Computed values

cubic perovskite FeCaO3 in Pm-3m, no. 221 by WC+SOC => density of states within about 0.2 eV of the Fermi level 0.230 states/eV per atom, largest spin moment on one atom 2.662 μB; vs expt.: FeCaO3 (Pnma): ordered moment = 3.5 μB (for Fe, the larger of two Fe moments, in a spiral model, at 15 K, by neutron diffraction, on a powder)